PBE+D3(BJ) gives MoCTe (Cmc21) (remark: doubtful) a length of lattice vector b of 14.02 Å.

PBEsol predicts that NaFeO2 (C2/m) (-1% biaxial strain in the (001) plane) (remark: doubtful) has a length of lattice vector b of 2.921 Å.

PBE predicts that In2ZnGe (Cmcm, no. 63) (remark: doubtful) has a length of lattice vector b of 6.646 Å and an average of the 13 shortest interatomic distances from the In site of 3.362 Å.

PBE gives a sheet of As4Se3S3 (+1% uniaxial strain along a shortest lattice vector) a length of lattice vector b of 11.69 Å, a mean nearest-neighbor separation of 2.332 Å, a thickness d from the bottommost to the topmost atom of 2.753 Å, a minimum first-shell distance around As of 2.279 Å, a first-shell As bond distance (max.) of 2.453 Å and a resulting in-plane strain in the transverse direction of -0.219 %.

In experiments on NaBF4 (Cmcm), a = 6.837, b = 6.262, c = 6.792 Å (diffraction, on the paper's own axes). PBE gives ferruccite (NaBF4) (Cmcm) (remark: doubtful) a length of lattice vector b of 6.314 Å.

As measured, LiCH3O3 (Pna21) has a = 9.986, b = 6.488, c = 4.852 Å (single crystal, 290 K, single-crystal X-ray diffraction, on the paper's own axes). r²SCAN+D3(BJ) gives lithium formate monohydrate (LiCH3O3) (remark: doubtful) a length of lattice vector b of 6.235 Å.

Measurements on CsAuTe (Pmma) find a = 6.211, b = 5.327, c = 7.172 Å (diffraction, on the paper's own axes). PBEsol gives CsAuTe (Pmma, no. 51) a length of lattice vector b of 5.389 Å, a c-axis length of 7.246 Å, a mass per unit volume of 6.568 g/cm³ and a mean nearest-neighbor separation of 2.979 Å.

rev-vdW-DF2 predicts that SnS (Imm2) (+2.4% biaxial strain in the (010) plane) (remark: doubtful) has a length of lattice vector b of 5.911 Å, a mean nearest-neighbor separation of 2.696 Å, a minimum first-shell distance around S of 2.696 Å, a first-shell S bond distance (max.) of 3.236 Å and an out-of-plane strain normal to (010) of 1.721 %.